CdGa2Se4 (C2)
functional: PET-OMat-S (machine-learned potential)
mean atomic volume: 27.1 Å³/atom
lab value: CdGa2Se4 (I-4): volume 25.28 Å³/atom (diffraction)

AlGa2Sb3 (P3m1)
functional: HSE06@PBE
calculated E_gap: 1.06 eV

ordered Al0.75Ga0.25P (P-43m), (111) in-plane biaxial strain of +0.8%
functional: GGA-PBE
mean atomic volume: 21.1 Å³/atom

BrCaPSr (P4/mmm)
functional: WC
mean atomic volume: 27.7 Å³/atom

Ca3CdO4 (Cmmm), -1% uniaxial strain along [100]
functional: r²SCAN
mean atomic volume: 13.6 Å³/atom

Fe5MnSe6 (P-3m1), (0001) in-plane biaxial strain of +2.4%
functional: r²SCAN
net magnetization: 1.06 μ_B/atom

MnTe (P63/mmc), +1% biaxial strain in the (11-20) plane
functional: PBE+rVV10L
mean Fermi speed: 3.453 10⁵ m/s
largest atomic spin magnetic moment: 3.747 μ_B
lab value: MnTe (P63/mmc): ordered moment 4.62 μB (for Mn, at 2 K, by neutron diffraction, on a single crystal)

L12 Pt3Ti (Pm-3m), (001) in-plane biaxial strain of +1.2%
functional: MEAM (force field)
E_strain: 3.420 meV per atom
mean in-plane stress σ∥ (positive = tensile): 2.885 GPa

GaSe, sheet, -3% uniaxial strain in its plane, at right angles to a shortest lattice vector
functional: HSE06@PBE
calculated Eg (direct): 2.929 eV

Bi3Mn2Rh2Sb (Pm)
functional: r²SCAN
electronic density of states near the Fermi level (within about 0.4 eV): 0.409 states/eV per atom
largest atomic spin magnetic moment: 4.062 μ_B

Cd5O6Zn (P-3m1), pressurized to 20 GPa
functional: r²SCAN
lattice parameter along the a axis: 3.168 Å
lattice parameter c: 15.70 Å
mass per unit volume: 8.805 g/cm3
mean distance to the closest neighbouring atom: 2.235 Å
minimum first-shell coordination distance d_min of Zn: 2.124 Å
maximum distance from Zn to its first-shell neighbors: 2.124 Å

Ag2CuIn (P3m1)
functional: PET-MAD-S 1.6 (machine-learned potential)
remark: without LO-TO splitting
maximum zone-center phonon frequency (no LO-TO splitting): 221 1/cm

CoNiW4 (R-3m), pressurized to 3 GPa
functional: PET-OMat-S (machine-learned potential)
mean atomic volume: 15.7 Å³/atom

Cd3In (Pm-3m)
functional: LDA
minimum optical phonon frequency ω_min at the Γ point (imaginary modes negative): 59.18 1/cm

C4CoEr2 (Ibam)
functional: GGA-PBE
lattice parameter along the a axis: 7.426 Å
lattice parameter b: 9.486 Å
lattice parameter c: 5.011 Å

cuprite (dicopper oxide), +1.5% [001] uniaxial strain, lateral dimensions fixed
functional: GGA-PBE
mean distance to the closest neighbouring atom: 1.881 Å
minimum first-shell coordination distance d_min of O: 1.881 Å
maximum distance from O to its first-shell neighbors: 1.881 Å

Co2Li5Mn5O12 (C2)
functional: PBE+U
net magnetization: 1.08 μ_B/atom

O8TiVW2 (Pmmm), [010]–[001] shear strain: +5.4%
functional: GGA-PBE
electronic density of states near the Fermi level (within about 0.4 eV): 0.647 states/eV per atom
E_strain: 7.612 meV per atom

AlGaIn2O6 (P-6m2)
functional: r²SCAN
elastic stiffness c13: 143.1 GPa
elastic stiffness c33: 315.5 GPa
elastic stiffness c44: 112.0 GPa
Hill-averaged Poisson ratio: 0.307
polycrystalline longitudinal sound velocity: 7.174 km/s
S-wave velocity of the polycrystalline material: 3.787 km/s

Mg2Cd4Se3Te3 (P3m1)
functional: MACE-MPA-0+D3(BJ) (machine-learned potential)
formation enthalpy: -0.63 eV/atom

MgAl2S2Se2 (R-3m)
functional: PBE+D3(BJ)
ε(0): 8.6

AlCsO4Si (P1)
functional: SevenNet-l3i5 (machine-learned potential)
formation enthalpy: -2.75 eV/atom

CGe5Si5Sn (Cm)
functional: revPBE
remark: doubtful: the gap is so narrow that the bands may be crossed or inverted
calculated Eg (direct): 0.107 eV

LiMnO4Sn (Imma)
functional: r²SCAN
net magnetization: 0.00 μ_B/atom

BaHf2O6Sr (P4/mmm), (110) in-plane biaxial strain of +1.6%
functional: GGA-PBE
remark: doubtful
hole conductivity effective mass (directional harmonic mean): 1.193 m₀

AsB3Ga3N5 (P3m1), (0001) in-plane biaxial strain of +0.75%
functional: r2SCAN+rVV10
strain component in the direction normal to (0001): 0.223 %

rock salt gallium(III) phosphide
functional: GGA-PBEsol
mass per unit volume: 5.080 g/cm3
mean distance to the closest neighbouring atom: 2.544 Å
lattice parameter along the a axis: 5.087 Å
minimum distance from Ga to any other atom: 2.544 Å
lab value: GaP (F-43m): density 4.13 g/cm³ (theoretical density)

FeMnPt6 (P4/mmm), (001) in-plane biaxial strain of +2%
functional: GGA-PBE
electronic density of states near the Fermi level (within about 0.2 eV): 0.840 states/eV per atom
spin polarization around the Fermi energy: 2.34 %
largest atomic spin magnetic moment: 3.849 μ_B
E_strain: 9.421 meV per atom
mean in-plane stress σ∥ (positive = tensile): 4.798 GPa

ordered InP0.5As0.5 (P3m1)
functional: LDA
remark: doubtful: the gap is so narrow that the bands may be crossed or inverted
calculated E_gap: 0.11 eV

TaMo3S8 (P-6m2), +3% biaxial strain in the (0001) plane, other dimensions held
functional: PBE+D3(BJ)
mean distance to the closest neighbouring atom: 2.440 Å
minimum first-shell coordination distance d_min of Mo: 2.431 Å
maximum distance from Mo to its first-shell neighbors: 2.433 Å

L10-ordered FePt
functional: SevenNet-l3i5 (machine-learned potential)
remark: not the ground state
mean atomic volume: 14.1 Å³/atom
lab value: volume 13.70 Å³/atom (diffraction)

ordered PbS0.5Se0.5 (P4/mmm)
functional: WC
remark: without LO-TO splitting
maximum zone-center phonon frequency (no LO-TO splitting): 113 1/cm